Simulation summary

NbTaC2 (P-6), -1.6% biaxial strain in the (0001) plane
functional: DFT (PBEsol)
a: 5.159 Å
cell length c: 6.075 Å
D_calc: 10.60 g/cm^3
mean nearest-neighbour distance: 2.148 Å
shortest Nb–neighbor distance in the first coordination shell: 2.144 Å
longest Nb–X distance (X = first-shell neighbor): 2.174 Å

Ru2Bi2O7 (Fd-3m)
functional: r2SCAN meta-GGA
a: 10.29 Å
D_calc: 8.913 g/cm^3
mean nearest-neighbour distance: 2.056 Å
shortest Ru–neighbor distance in the first coordination shell: 1.991 Å
longest Ru–X distance (X = first-shell neighbor): 1.991 Å
measured: a = 10.297 Å (pyrochlore, ceramic, X-ray diffraction)

CrMnAs2 (Pnnm)
functional: DFT (PBEsol)
a: 5.394 Å
b: 6.233 Å
cell length c: 3.576 Å
D_calc: 7.093 g/cm^3
mean nearest-neighbour distance: 2.467 Å

TiHfN2 (Pmmn), -1.5% biaxial strain in the (001) plane
functional: DFT (PBEsol)
a: 3.047 Å
b: 4.306 Å
cell length c: 6.223 Å
D_calc: 10.35 g/cm^3
mean nearest-neighbour distance: 2.129 Å
shortest Ti–neighbor distance in the first coordination shell: 2.105 Å

Nb2TaAsO10 (Pm), -1% uniaxial strain along [010]
functional: r2SCAN meta-GGA
a: 3.914 Å
b: 3.729 Å
cell length c: 12.70 Å
D_calc: 5.392 g/cm^3
mean nearest-neighbour distance: 1.826 Å
shortest As–neighbor distance in the first coordination shell: 1.658 Å

PbHg2ZnTe4 (Pmm2)
functional: DFT (PBEsol)
a: 4.531 Å
b: 9.727 Å
cell length c: 6.400 Å
D_calc: 6.971 g/cm^3
mean nearest-neighbour distance: 2.760 Å

Hg2SeTe (R3m)
functional: DFT (PBE)
a: 4.571 Å
cell length c: 22.36 Å
D_calc: 7.484 g/cm^3
mean nearest-neighbour distance: 2.752 Å

MoHfCN (P3m1), +1.5% biaxial strain in the (0001) plane
functional: DFT (PBEsol)
a: 3.041 Å
cell length c: 5.468 Å
D_calc: 11.39 g/cm^3
mean nearest-neighbour distance: 2.197 Å
shortest Mo–neighbor distance in the first coordination shell: 2.160 Å
longest Mo–X distance (X = first-shell neighbor): 2.199 Å

Cr2SiP4 (Pnma)
functional: DFT (PBE)
a: 16.22 Å
b: 3.080 Å
cell length c: 7.455 Å

AgLiGeO3 (Pmm2)
functional: DFT (PBE)
a: 3.083 Å
b: 10.68 Å
cell length c: 5.111 Å
D_calc: 4.647 g/cm^3
mean nearest-neighbour distance: 1.870 Å

Mn2LaNaO6 (P4/mmm), +0.8% uniaxial strain along [110]
functional: DFT (PBEsol)
remark: not the ground state
a: 3.757 Å
cell length c: 7.577 Å
D_calc: 5.711 g/cm^3
mean nearest-neighbour distance: 2.019 Å
shortest La–neighbor distance in the first coordination shell: 2.583 Å
longest La–X distance (X = first-shell neighbor): 2.670 Å

Ni3Fe2Mn (P4/mmm)
functional: DFT (PBEsol)
a: 2.453 Å
cell length c: 10.69 Å
D_calc: 8.844 g/cm^3
mean nearest-neighbour distance: 2.453 Å
shortest Fe–neighbor distance in the first coordination shell: 2.453 Å
longest Fe–X distance (X = first-shell neighbor): 2.505 Å